Compound & Space group & System & experimental value & Method & Remark & Result \\
\hline
KNa2Au3SbP & R3m, No. 160 & (0001)-plane biaxial strain: +1.6% & - & SOGGA11-X & - & calculated electronic band gap 2.32 eV \\
Li2TlAlSe4 & I-4, No. 82 & (001)-plane biaxial strain: -1% & - & PBEsol+D3(BJ) & - & strain energy E_s 0.486 meV per atom; average in-plane stress (tensile positive) -0.327 GPa \\
Ag2ZnSiSSe3 & Cm, No. 8 & - & - & HSE & - & calculated electronic band gap 1.52 eV \\
BeCdHg3Te5 & P1, No. 1 & - & - & PET-OMat-S (machine-learned potential) & - & G_VRH 16.41 GPa; polycrystalline Young's modulus (Hill) 42.85 GPa; highest Gamma-point phonon wavenumber of the calculated cell 398.6 1/cm; alloy formation enthalpy from the I-4 parent compounds BeCd4Te5 and BeHg4Te5 1.866 meV per atom; Voigt-Reuss-Hill Poisson ratio ν_VRH 0.306; longitudinal acoustic velocity (polycrystalline average) 2.939 km/s \\
Ba2Ga2Al2Se3S5 & P1 & - & - & r²SCAN & - & mean nearest-neighbour (NN) distance of selenium for a coordination number of 2 2.406 angstrom \\
Cs2HgPbS4 & C2, No. 5 & - & - & GGA-PBEsol & doubtful & average high-frequency dielectric constant 6.237; mean long-wavelength refractive index 2.497 \\
Ag2In2Se3S & Pm & +2% uniaxial strain along [010] & - & LAK & - & density of states N(E) averaged over approximately E_F ± 0.2 eV 0.033 states/eV per atom \\
HfTa2Nb2 & C2/m, No. 12 & - & - & r²SCAN+SOC & - & calculated electronic band gap 0.00 eV \\
ZrTiTe4 & P2/m, No. 10 & 1.5 GPa & - & optB88-vdW & without LO-TO splitting & maximum zone-center phonon frequency (no LO-TO splitting) 242 1/cm \\
InAl3P4 & Pmm2, No. 25 & - & - & r²SCAN & - & average volume per atom 21.7 Å³ per atom \\
RuAl & I4_1/amd, No. 141 & - & RuAl (Pm-3m): volume 13.39 Å³/atom (diffraction) & PET-OMat-S (machine-learned potential) & - & average volume per atom 14.0 Å³ per atom \\
TaSnSe2 & P-6m2, No. 187 & uniaxial strain ∥ [1-100]: -2.25%, transverse dimensions constant & - & MACE-MPA-0 (machine-learned potential) & - & strain energy E_s 4.456 meV per atom; tension-positive uniaxial stress -2.662 GPa \\
WMo5 & Cmmm, No. 65 & - & - & HSE & - & density of states N(E) averaged over approximately E_F ± 0.2 eV 0.439 states/eV per atom \\
Sr3FeO & Pm-3m, No. 221 & - & - & GGA-PBEsol & - & unit cell dimension a 5.048 angstrom; theoretical density 4.320 g/cc; mean NN distance 2.733 angstrom; mean nearest-neighbour (NN) distance of iron for a coordination number of 12 3.570 angstrom \\
HfPt2Si2 & I4/mmm, No. 139 & - & - & PBEsol+SOC & - & density of states N(E) averaged over approximately E_F ± 0.2 eV 0.588 states/eV per atom \\
CaZnSi & I4_1md, No. 109 & - & - & GGA-PBEsol & - & average volume per atom 20.5 Å³ per atom \\